Lattice constant a: calculated and measured

Ca2TiSiO6 (Fm-3m). Calculations give 7.413 Å with r2SCAN meta-GGA, 7.481 Å with DFT (PBE) and 7.405 Å with DFT (PBEsol). Experiment gives 7.41 Å (298 K, synchrotron powder X-ray diffraction).

YNiAl4Ge2 (R-3m). Calculations give 4.07 Å with r2SCAN meta-GGA. Measurements give 4.083 Å (polycrystal, Guinier powder X-ray diffraction).

Mn2PdIn (F-43m). Calculations give 6.247 Å with DFT (PBEsol). Measurements give 6.399 Å (polycrystal, 295 K, X-ray diffraction).

Sr3CoZnO6 (R-3c). Calculations give 9.499 Å with r2SCAN meta-GGA. In the lab it is 9.552 Å (K4CdCl6 type) and 9.552 Å (295 K, diffraction).